DFT results

[MACE-MPA-0 (machine-learned potential)] PbCuNi2 [Pmmn]: heat of formation = 0.15 eV/atom
[LDA] FeLaO3 [Pm-3m]: V/N = 10.7 Å³/atom [experiment: FeLaO3 (Pnma): volume 12.11 Å³/atom (diffraction)]
[SevenNet-l3i5 (machine-learned potential)] CuBa2LiO4 [P4/mmm]: heat of formation = -1.82 eV/atom
[PBEsol] PtIrFeCr [Pmm2], 2/2 SL (remark: not the ground state; doubtful): V/N = 12.8 Å³/atom
[HSE06] Ni2SrGe [R-3m]: electronic density of states near the Fermi level (within about 0.4 eV) = 0.440 states/eV per atom
[HSE06] MgAgCaSr [P-1], 2/2 SL: electronic density of states near the Fermi level (within about 0.4 eV) = 0.635 states/eV per atom
[HSE06] post-perovskite MgGeO3: median optical transition energy E_med = 12.88 eV
[HSE06] LuLaO3 [P2/c], 2/2 SL: mean interatomic distance between lanthanum and its 7 nearest neighbouring atoms = 2.514 Å, mean interatomic distance between lutetium and its 7 nearest neighbouring atoms = 2.354 Å
[rev-vdW-DF2] Ge2SeTe, nanosheet: unit-cell parameter a = 3.914 Å, mean nearest-neighbor separation = 2.679 Å, thickness d from the bottommost to the topmost atom = 5.353 Å
[r2SCAN+rVV10] ZnCrHf2 [P4/mmm]: electronic density of states near the Fermi level (within about 0.4 eV) = 1.020 states/eV per atom
[PBEsol] Zr3Hf3Ge2N [P31m], 1/1 SL: electronic density of states near the Fermi level (within about 0.4 eV) = 0.787 states/eV per atom, highest phonon frequency at q = 0 for the cell used in the calculation = 407.8 cm^-1
[MACE-MPA-0+D3(BJ) (machine-learned potential)] SnZrSi2O8 [I-4], 1/1 SL: bulk modulus B_0 = 221 GPa
[evGW0@r2SCAN] CdPbSTe [R3m]: computed energy band gap = 1.53 eV
[r2SCAN] CdHgS2 [Cm]: V/N = 25.8 Å³/atom
[r2SCAN] Ru2V5Ta5 [Pmma], 2/2 SL: crystallographic density D_x = 12.37 g/cm³, mean nearest-neighbor separation = 2.572 Å, unit-cell parameter a = 9.453 Å, b = 4.474 Å, lattice constant c = 8.642 Å, mean interatomic distance between vanadium and its 8 nearest neighbouring atoms = 2.663 Å
[HSE06] post-perovskite SnCaO3: V/N = 12.2 Å³/atom [experiment: SnCaO3 (Pm-3m): volume 10.97 Å³/atom (diffraction)]